First-principles data

crystal	symmetry	case	method	cell volume per atom [Å³ per atom]	measured
tetragonal Fe2B	I4/mcm	at 16 GPa	HSE06	9	Fe2B (I4/mcm) at ambient pressure: volume = 9.24 Å³/atom (diffraction)
Ba2Mn2FeCoP4	C222	at 9 GPa	HSEsol+SOC	16	-
NaCl-type CdS	-	under biaxial strain of +0.5% in the (110) plane	HSE06	20	unstrained CdS (F-43m): volume = 24.81 Å³/atom (diffraction)
GePb₃	No. 122	-	MACE-MPA-0 (machine-learned potential)	37	-
Zr4Ag	I4/mmm	-	BLYP	23	-
AlNiCoNb	No. 216	3 GPa	SevenNet-l3i5 (machine-learned potential)	13	-
half-Heusler SnAuSc	No. 216	2 GPa	PBEsol	22	SnAuSc (F-43m) at ambient pressure: volume = 22.04 Å³/atom (diffraction)
InTl₂Mo₃Hf₆	No. 65	-	PBEsol	20	-
AlZr₄N₃	No. 221	-	LDA	13	-
Bi₂Li₂O₂SSe	No. 99	-	rVV10	18	-
MoRuSi₄C₆	No. 156	-	PBEsol	11	-
NiIrW₂	No. 25	-	r²SCAN	14	-